First-principles data

r²SCAN run on YTi2InC (No. 123), in the ScTi2InC lattice finished: computed VBM–CBM gap = 0.00 eV
HSE06+D3(BJ) run on WTa2S2Se4 (No. 8) finished: computed Eg (direct) = 0.544 eV
PBEsol+SOC run on Co4NiAu (P4/mmm) finished: total magnetic moment per atom = 1.20 μB per atom
WC run on NiAu2Zn (No. 225) finished: E_form = -0.11 eV atom⁻¹
PBEsol+SOC run on GdSc4 (No. 139) finished: N(E) within ~0.4 eV of EF = 1.720 states/eV per atom, maximum local spin moment = 6.869 Bohr magnetons, largest magnitude of the atomic orbital moment μL = 0.051 Bohr magnetons
HSE06 run on Pd2RhIn3 (P-3m1) (remark: without LO-TO splitting) finished: ω_max(Γ) = 160 cm^-1
r²SCAN run on BaRuAsO6 (No. 149) (remark: not the ground state) finished: E_form = -1.78 eV atom⁻¹
MACE-MPA-0 (machine-learned potential) run on NaMg2GaO4 (No. 121) finished: C44 = 66.99 GPa, VRH Poisson's ratio = 0.327, aggregate compressional wave velocity VP = 6.503 km/s, polycrystalline transverse sound velocity = 3.301 km/s, Debye temperature from elastic constants = 470.5 K
HSE06 run on macedonite (PbTiO3), shear strain of +1.5% between the [001] and [100] directions finished: computed VBM–CBM gap = 3.06 eV
r2SCAN+D3(BJ) run on SrN2 (I4/mmm) finished: N(E) within ~0.2 eV of EF = 0.490 states/eV per atom, average Fermi velocity = 5.311 10⁵ m/s, directionally averaged bare plasma frequency = 5.144 eV, ħω_p,ab = 4.289 eV, bare c-axis plasma frequency ωp,c = 6.527 eV, ⟨ρλ⟩ (orientational average) = 10.98 10⁻¹⁶ Ω m²
N12 run on ScPdCu (Cmcm) finished: mean atomic volume = 16.1 Å³/atom
PBEsol+DMFT run on HfTaNi6 (No. 187) finished: maximum long-time d-shell magnetic moment in the paramagnetic phase = 0.043 Bohr magnetons, instantaneous d-shell moment (maximum over sites) = 1.026 Bohr magnetons, m*/m_band = 1.229
MACE-MPA-0 (machine-learned potential) run on SrCaY2Au4Zn4 (C2/m), -1.2% biaxial strain in the (001) plane finished: mean atomic volume = 22.6 Å³/atom
PBEsol run on Mg2Cu (No. 194) finished: bulk resistivity × MFP, c direction = 10.59 10⁻¹⁶ Ω m²
rMS-RPBEl run on BaMoBiO6 (No. 149), in the BaMoSbO6 lattice finished: N(E) within ~0.2 eV of EF = 0.332 states/eV per atom
PET-MAD-S 1.6 (machine-learned potential) run on TiMoSi (No. 46) finished: mean atomic volume = 14.7 Å³/atom
r²SCAN run on Fr2NbSeCl5 (No. 107) finished: cell parameter a = 7.530 Å, lattice constant c = 10.67 Å, ρ = 4.366 g/cm³, nearest-neighbor distance averaged over all atoms = 2.720 Å, average Cl nearest-neighbor distance = 2.459 Å
PBEsol run on Ag2CdPbSe2Te2 (No. 42) (remark: without LO-TO splitting) finished: ω_max(Γ) = 168 cm^-1
LC-ωPBE run on Pb3Zn2S2Se3 (R3m), on the lattice of Pb3Sn2S2Se3 finished: computed VBM–CBM gap = 4.65 eV
PBEsol run on ordered LaZnGe0.5Sn0.5 (No. 187) finished: N(E) within ~0.2 eV of EF = 0.769 states/eV per atom, VRH shear modulus G = 49.48 GPa, E_Hill = 121.2 GPa, C11 = 156.2 GPa, C12 = 48.94 GPa, C13 = 43.61 GPa
PBEsol run on ordered PtAl0.25Ga0.75Ge (No. 215), [001] axis strained uniaxially by -2% finished: lowest optical-branch frequency at the BZ center (negative for an imaginary mode) = 80.80 cm^-1
HISS run on MgIn2Se4 (No. 121), under biaxial strain of +1.6% in the (110) plane finished: mean atomic volume = 29.1 Å³/atom
r²SCAN run on TaRhRu2 (No. 119) finished: intrinsic resistivity at 300 K = 20.0 μΩ cm
PBEsol run on MoRuP (No. 189) (remark: doubtful) finished: intrinsic resistivity at 300 K = 111.9 μΩ cm
PET-OMAD-S (machine-learned potential) run on ZrCuAl5 (P4/mmm) (remark: without LO-TO splitting) finished: ω_max(Γ) = 328 cm^-1
r²SCAN run on Ru5Ni (No. 187), at 10 gigapascals finished: cell parameter a = 2.662 Å, lattice constant c = 12.43 Å, ρ = 12.28 g/cm³, nearest-neighbor distance averaged over all atoms = 2.562 Å, min. Ni–1NN distance = 2.527 Å, maximum first-shell bond length around nickel = 2.662 Å
HSE06 run on spinel Ni2GeO4 finished: total magnetic moment per atom = 0.57 μB per atom
MACE-MPA-0 (machine-learned potential) run on Pt6Ge2Si (No. 189) finished: mean atomic volume = 15.4 Å³/atom
PBEsol+DMFT run on WTi2S2Se4 (No. 8) finished: maximum long-time d-shell magnetic moment in the paramagnetic phase = 0.102 Bohr magnetons, instantaneous d-shell moment (maximum over sites) = 1.498 Bohr magnetons, m*/m_band = 1.052
SCAN+rVV10 run on Ta2Se (No. 129), under biaxial strain of +3% in the (001) plane finished: mean atomic volume = 19.5 Å³/atom; vs measured: unstrained Ta2Se (P4/nmm): volume = 18.67 Å³/atom (diffraction)
AFQMC run on zinc-blende GaN finished: B0 = 193 GPa; vs measured: GaN (wurtzite, P63mc): bulk modulus = 210 GPa (300 K, adiabatic, from the measured elastic constants)
LDA run on rock-salt InSe (Fm-3m) finished: mean atomic volume = 23.9 Å³/atom